Simulation summary

formula & space group & system & method & remark & result & expt. \\
\hline
orthorhombic FeLaMn & Imma & - & MACE-MPA-0 (machine-learned potential) & - & atomic volume 17.8 Å³ per atom & - \\
cubic MnSi & P2$_{1}$3 & at the lattice parameters of RhSi & DFT (LDA) & - & DOS within ~0.2 eV of E$_{F}$ 1.020 states/eV per atom; spin polarization near the Fermi level -7.34 %; maximum local spin moment 1.335 μ_B & unstrained MnSi (B20, P213): ordered moment 0.4 μB (for Mn, approximate, low-temperature helical phase) \\
cubic Ba$_{2}$O$_{6}$SnZr & Fm$\bar{3}$m & - & MACE-MPA-0 (machine-learned potential) & - & atomic volume 15.0 Å³ per atom & - \\
MgCd3Zn4O8 & P3m1 & -1% biaxial strain in the (0001) plane & DFT-PBEsol & - & a-axis lattice constant 6.652 Å; unit-cell edge length c 5.542 Å; calculated density 5.873 g/cc; mean NN distance 1.998 Å; distance from zinc to the closest atom in its first coordination shell 1.953 Å; maximum first-shell Zn–neighbour separation r$_{max}$ 2.034 Å & - \\
monoclinic CoFeNi$_{2}$ & C2/m & - & SevenNet-l3i5 (machine-learned potential) & without LO-TO splitting & highest phonon wavenumber at q = 0 (without LO–TO splitting) 318 cm⁻¹ & - \\
monoclinic ordered W$_{0.5}$Mo$_{0.5}$O$_{2}$ & P2/c & - & DFT-PBE & - & theoretical VBM–CBM gap 0.00 eV & - \\
monoclinic ordered GeS$_{0.25}$Se$_{0.75}$ & Pm & external pressure of 4 GPa & DFT (LDA) & doubtful: the gap is so narrow that the bands may be crossed or inverted & theoretical VBM–CBM gap 0.11 eV & GeS0.25Se0.75 (alloy, Pnma): band gap 1.27 eV (nanostructure, diffuse reflectance) \\
trigonal ordered Na$_{1.5}$Li$_{1.5}$Sb & P3m1 & at the lattice parameters of Na$_{3}$Li$_{3}$As$_{2}$ & DFT-PBEsol & - & theoretical VBM–CBM gap 0.69 eV & - \\
orthorhombic GeO$_{6}$Si$_{2}$ & C222 & -0.5% strain applied along the [100] axis & rigid-ion Morse (force field) & - & E(ε) − E(0) 0.140 meV atom⁻¹; uniaxial stress (tension positive) -0.599 GPa & - \\
cubic Cu$_{2}$LiLu & Fm$\bar{3}$m & - & vdW-DF-cx & - & atomic volume 16.2 Å³ per atom & - \\
cubic ordered Mg$_{2}$Sn$_{0.5}$Si$_{0.5}$O$_{4}$ & F$\bar{4}$3m & - & MACE-MPA-0 (machine-learned potential) & - & incompressibility 158 GPa & - \\
PtSe$_{2}$ & - & atomically thin sheet & revPBE & - & ionization potential (IP) 5.70 eV & - \\
orthorhombic AlGa$_{2}$N$_{3}$ & Immm & - & DFT-PBEsol & - & lowest optical phonon frequency at Γ (imaginary shown as negative) 163.1 cm⁻¹; ⟨ε$_{∞}$⟩ 6.939 & - \\
monoclinic GeO$_{8}$Zn$_{7}$ & Cm & - & DFT-r2SCAN & - & m$_{e}$* 0.18 m_e & - \\
zincblende SZn & - & - & GW (G0W0 from PBE) & - & theoretical VBM–CBM gap 3.25 eV & band gap 3.6 eV (β, 0 K) \\
Mg2Ni2OF6 & Fd-3m & - & DFT-r2SCAN & - & theoretical band gap on the k-point mesh, which may exceed the true gap (0 if below 0.1 eV) 3.14 eV & - \\